First-principles data

Cu1 Pb1 Zr1 in P63/mmc, hexagonal was studied in PW91, where its volume per atom equals 20.0 Å³ per atom.
Within WC, Pb3 Sr1 in Pm-3m, cubic is found to have a calculated energy gap of 0.00 eV. When it is measured, the band gap is 0 eV (a metal, no gap).